DFT results

BaCaO6Ti2 in No. 123 (+2.4% biaxial strain in the (110) plane) was studied in PET-OMat-S (machine-learned potential), where its volume equals 13 Å³/atom.
Within DFT-PBE, GeTa in No. 216 is found to have a volume of 25 Å³/atom.
An ultrathin sheet of zirconium(IV) sulfide (ZrS2) (on the lattice of SnS2) was studied in DFT-PBE, where its ionization energy equals 6.5 eV.
Within PBE+D3(BJ), Bi2Sb2S3Te3 in Cm is found to have a theoretical band gap of 0.5 eV.
Within PBE0@PBE, an ultrathin sheet of ordered In0.5Ga0.5S (+0.5% uniaxial strain along a shortest lattice vector) is found to have an electron affinity of 3.8 eV.
Within DFT-PBE, Sr2TiSnO6 in I4/m (+2.4% biaxial strain in the (001) plane) is found to have a strain normal to the (001) plane of -1.554 %.
Within RPBE, CoRu in No. 166 (remark: not the ground state) is found to have a net moment of 0.5 μB/atom.
Within PET-OMat-S (machine-learned potential), CoCu2Ga in P4mm is found to have an elastic constant C11 of 147.7 GPa, an elastic constant C12 of 154.4 GPa, an elastic constant C13 of 132.8 GPa, an elastic constant C33 of 183.0 GPa and an elastic constant C44 of 82.62 GPa.
ZrTaSiGe in Pmm2 was studied in PET-MAD-S 1.6 (machine-learned potential), where its energy of formation equals -0.4 eV/atom.
divanadium nitride (V2N) in No. 141 was studied in PBE+rVV10L, where its density of states within about 0.2 eV of the Fermi level equals 0.881 states/eV per atom.
PbS3SnZn in No. 107 was studied in DFT-PBE (remark: doubtful: it includes the strain energy of another functional's geometry), where its energy of formation equals -0.4 eV/atom.
CrNb in No. 166 was studied in revPBE (remark: doubtful: it includes the strain energy of another functional's geometry), where its energy of formation equals 0.4 eV/atom.
B2 RhAl in Pm-3m was studied in DFT-PBEsol, where its bulk modulus equals 214 GPa.
SnTiMoTe6 in Cm (+1% biaxial strain in the (001) plane) was studied in DFT (LDA), where its density of states within about 0.2 eV of the Fermi level equals 0.523 states/eV per atom.
Within DFT (LDA), CsMgF3 in Pm-3m is found to have a theoretical smallest direct gap of 7.100 eV.
Within DFT-r2SCAN, calcium tin oxide (CaSnO3) in No. 221 (on the lattice of SrSnO3) is found to have a theoretical band gap of 2.1 eV. In experiments on unstrained CaSnO3 (Pnma), the optical gap is 4.44 eV (at an unstated temperature).
Within PBE+D3(BJ), ordered W0.75Mo0.25Se2 in No. 25 (-1.5% biaxial strain in the (010) plane) is found to have a volume of 19 Å³/atom.
Within rev-vdW-DF2, β-gallium(III) nitride (+1% biaxial strain in the (110) plane) is found to have a hole mass (harmonic mean over directions) of 0.296 m_e, an energy relative to the unstrained cell of 2.752 meV/atom and a mean in-plane stress, positive in tension of 3.681 GPa. When unstrained GaN (wurtzite, P63mc) is measured, the hole mass is 0.8 m_e (approximate).
H2O3Se in No. 1 (at 6 GPa) was studied in r2SCAN+D3(BJ), where its longest distance from O to its first shell of neighbours equals 1.683 Å and its change in volume equals -16.00 %.
Cd3SSi in No. 156 was studied in MACE-MPA-0 (machine-learned potential) (remark: doubtful: it relaxed to a cell whose proportions differ from the given one's by over 8%), where its energy of formation equals 0.1 eV/atom.
HfZrVN3 in Imm2 was studied in TPSS (remark: doubtful: it includes the strain energy of another functional's geometry), where its energy of formation equals -1.5 eV/atom.
Hf2O6PbSr in No. 225 was studied in PW91, where its theoretical band gap equals 3.2 eV.
Within DFT-PBE, LaO8Si2Ta in No. 119 is found to have a shear modulus (Hill average) of 68.17 GPa, a Young's modulus (Hill average) of 181.4 GPa, an elastic constant C11 of 321.6 GPa, an elastic constant C12 of 47.10 GPa and an elastic constant C13 of 120.0 GPa.
Mo3S4Se4W in No. 8 (+1.5% uniaxial strain along [001]) was studied in PBE+D3(BJ), where its mean electron mass equals 0.58 m_e.
MoS2Se2Ta in No. 156 (-4.5% biaxial strain in the (0001) plane, other dimensions held) was studied in PW91, where its density of states within about 0.2 eV of the Fermi level equals 0.491 states/eV per atom.
An ultrathin sheet of thallous iodide (TlI) was studied in r2SCAN+rVV10, where its ionization energy equals 5.4 eV.
Within GW (G₀W₀@PBE), antifluorite dipotassium sulfide is found to have a theoretical smallest direct gap of 4.602 eV.
NbRuCo2 in Pmm2 was studied in DFT-PBEsol, where its theoretical band gap equals 0.0 eV.
BBr4InS in No. 216 was studied in DFT-r2SCAN, where its density of states within about 0.2 eV of the Fermi level equals 1.882 states/eV per atom.
Within DFT (LDA), GaAlAs2 in Cm (-1% biaxial strain in the (001) plane) is found to have a theoretical band gap of 0.8 eV.
AgBiSr in No. 194 was studied in DFT-r2SCAN, where its volume equals 30 Å³/atom. Experiment gives it a volume of 29.10 Å³/atom (diffraction).
Within DFT-PBEsol, ordered Sn0.8Si0.2 in No. 166 is found to have an elastic constant C44 of 23.29 GPa, a Poisson's ratio (Hill average) of 0.281, a Vickers hardness (empirical estimate) of 3.649 GPa, a longitudinal speed of sound in a polycrystal of 3.880 km/s, a transverse speed of sound in a polycrystal of 2.140 km/s and an elastic Debye temperature of 224.4 K.